Calculated properties

Q: What does HSE give for a (110) slab of C4 Ca1 O4 (space group I41/amd, #141) (4.9 Å thick film)?
A: The mean distance to the nearest neighbour is 1.345 Å, the distance between the film's outermost nuclei is 4.262 Å and the shortest distance between two atoms is 1.209 Å.

Task: estimate the HISS result for the P_O defect (site 2 of 2) in trirutile Ta2VO6 (1 out of 24) (remark: not the ground state; doubtful).
Answer: computed widest gap near the Fermi level 1.490 eV

Q: What does HSE give for the As_Ge defect in ilmenite-type MgGeO3 (space group R-3, #148) (1 out of 8)?
A: The computed widest gap near the Fermi level is 3.401 eV, the computed gap between filled and empty levels is 1.250 eV, the net spin moment of the cell is 1 μB and the largest spin moment on one atom is 0.259 μB.
As measured, undoped MgGeO3 (Pbca) has an optical gap of 5.68 eV (polycrystal, 295 K, diffuse reflectance).

Q: What does GGA-PBEsol give for the S_Cl defect in a sheet of As1 Ca1 Cl1 Zn1 (1 out of 8)?
A: The substitution energy is 2.1 eV.

Q: What does GGA-PBEsol give for the As_Al defect (site 3 of 3) in Al2 Ti1 (space group Cmmm, #65) (1 out of 24)?
A: The density of states within about 0.4 eV of the Fermi level is 0.484 states/eV per atom.

Task: estimate the GGA-PBEsol result for Mg1 Ni1 Sc1 (space group P4/mmm, #123) (remark: without LO-TO splitting).
Answer: top optical phonon 317 cm-1

Q: What does GGA-PBEsol give for the Pt_i^{0} defect in As1 O6 Pb1 Pt1 (space group P312, #149) (27-atom supercell, elemental reference states)?
A: The defect formation energy is 2.4 eV.

Q: What does GGA-PBEsol give for a (100) slab of Rh2 Sn1 Y1 (space group I4/mmm, #139) (11.1 Å thick film)?
A: The density of states within about 0.2 eV of the Fermi level is 0.416 states/eV per atom.

Q: What does r²SCAN give for a (110) slab of Al3 Co4 Fe1 (space group P4/mmm, #123) (4.0 Å thick film)?
A: The net moment is 1.1 μB/atom.

Task: estimate the GGA-PBEsol result for the (110) surface of WCr4 (space group I4/m) (4.6 Å film).
Answer: density of states within about 0.2 eV of the Fermi level 1.216 states/eV per atom

Q: What does TM give for a (100) slab of Ir2 La1 Sc1 Ti1 (space group I-4m2, #119) (4.3 Å thick film)?
A: The density of states within about 0.2 eV of the Fermi level is 0.963 states/eV per atom.

Task: estimate the HSEsol result for the (010) surface of La3Rh2In3 (space group C2/m) (4.8 Å film).
Answer: density of states within about 0.2 eV of the Fermi level 0.729 states/eV per atom

Task: estimate the r²SCAN result for B2 C1 U1 (space group Pmma, #51).
Answer: density of states within about 0.4 eV of the Fermi level 0.990 states/eV per atom

Q: What does GGA-PBEsol give for Ag9 Au1 Sn4 (space group P-1, #2) (small pair separation)?
A: The density of states within about 0.4 eV of the Fermi level is 0.305 states/eV per atom and the interaction energy of the pair (negative for attraction) is 0.034 eV.

Task: estimate the r²SCAN result for Mg3La3Au2In (space group P31m).
Answer: density of states within about 0.4 eV of the Fermi level 0.714 states/eV per atom

Task: estimate the GGA-PBEsol result for Cu2 Ga5 In1 P4 S4 (space group I-42m, #121).
Answer: energy of formation -0.5 eV/atom

Q: What does LDA give for a freestanding sheet of Mg1 O2 Sn1 (space group Pmm2, #25) (1-layer slab)?
A: The energy of formation is -2.1 eV/atom.

Task: estimate the HISS result for a (101) slab of B2 Mg1 S4 (space group I4/m, #87) (12.3 Å thick film).
Answer: computed band gap 3.9 eV

Task: estimate the GGA-PBEsol result for the Au_Pd defect (site 1 of 4) in Co1 Ni1 Pd1 (space group P3m1, #156) (8.33% Au doping).
Answer: density of states within about 0.4 eV of the Fermi level 1.193 states/eV per atom, spin polarisation near the Fermi level -61.44 %, net spin moment of the cell 32.25 μB and largest spin moment on one atom 1.842 μB

Task: estimate the GGA-PBEsol result for a neutral Ge vacancy in SrNiGe2 (space group R-3m) (32-atom cell, from the pure elements).
Answer: defect formation energy 1.6 eV

Q: What does HSE give for a (100) slab of La1 Ni2 P1 Sn1 (space group P4/nmm, #129) (10.6 Å thick film)?
A: The density of states within about 0.2 eV of the Fermi level is 0.442 states/eV per atom.

Task: estimate the GGA-PBEsol result for Ti3Sb (space group I4/mmm).
Answer: density of states within about 0.4 eV of the Fermi level 1.284 states/eV per atom, spin polarisation near the Fermi level 2.59 % and largest spin moment on one atom 0.361 μB

Q: What does r²SCAN+D3(BJ) give for Ag1 Ga1 P2 S2 Se4 (space group C2, #5)?
A: The median energy of the optical transitions is 5.049 eV and the energy of mixing from AgGaP2S6 and AgGaP2Se6 in the C2 structure is 2.806 meV/atom.

Task: estimate the GLLB-SC result for Bi2Se3 (space group R-3c).
Answer: computed smallest direct gap 1.873 eV
Experimentally, Bi2Se3 (tetradymite, R-3m) has a band gap of 0.27 eV (298 K).